Task: estimate the r²SCAN result for Rb2NiSe3 (rubidium nickel selenide) in No. 2.
Answer: theoretical least direct gap 0.67 eV

Task: estimate the HSE result for Na2LiRhH4 in Cmcm.
Answer: theoretical least direct gap 1.51 eV

Task: estimate the r²SCAN result for ScHf3N5 (scandium hafnium nitride) in No. 2.
Answer: theoretical least direct gap 1.52 eV

Task: estimate the r²SCAN result for Sr2Pd2O5 (strontium palladium oxide) in No. 14.
Answer: theoretical least direct gap 1.21 eV

Q: What does r2SCAN+D4 give for guanajuatite (bismuth selenide)?
A: The theoretical least direct gap is 1.24 eV.
In experiments on Bi2Se3 (quintuple-layer structure, R-3m), the band gap is 0.3 eV (ARPES).

Q: What does HSE give for YMn2GaZr2N6 in No. 8?
A: The theoretical least direct gap is 3.22 eV, the density is 5.74 g/cm³ and the energy above competing phases is 71 meV/atom.

Q: What does HSE give for Mn2Al2O7 (manganese aluminum oxide) in No. 10?
A: The theoretical least direct gap is 2.75 eV.

Q: What does HSE give for Sr3PbTe4 in Pm-3m?
A: The theoretical least direct gap is 1.84 eV.

Q: What does r²SCAN give for ordered Sc0.8Al0.2N in No. 194?
A: The theoretical least direct gap is 1.55 eV.

Q: What does r2SCANh give for calcium nitride in No. 206?
A: The theoretical least direct gap is 2.14 eV, the density is 2.66 g/cm³ and the energy above competing phases is -65 meV/atom.
Experimentally, it has a band gap of 1.55 eV (α, anti-bixbyite) and a density of 2.63 g/cm³ (given as specific gravity).

Q: What does HSE give for GeTcO4 in No. 13?
A: The theoretical least direct gap is 2.85 eV.

Task: estimate the r²SCAN result for aluminum sulfide in No. 9.
Answer: theoretical least direct gap 3.53 eV
Experimentally, Al2S3 (P61) has a band gap of 4.1 eV.

Task: estimate the HSE result for MgOs2O6 (magnesium osmium oxide) in No. 60.
Answer: theoretical least direct gap 1.85 eV

Task: estimate the HSE result for LiB3O2N2 in No. 115.
Answer: theoretical least direct gap 6.54 eV

Task: estimate the HSE result for TbH3 in P-3c1 (remark: 4f levels left out).
Answer: theoretical least direct gap 0.28 eV

Q: What does HSE give for orthorhombic strontium hafnate in No. 62?
A: The theoretical least direct gap is 5.86 eV and the theoretical band gap with spin-orbit coupling is 5.75 eV.
When SrHfO3 (Pnma) is measured, the band gap is 6.1 eV (film, spectroscopic ellipsometry).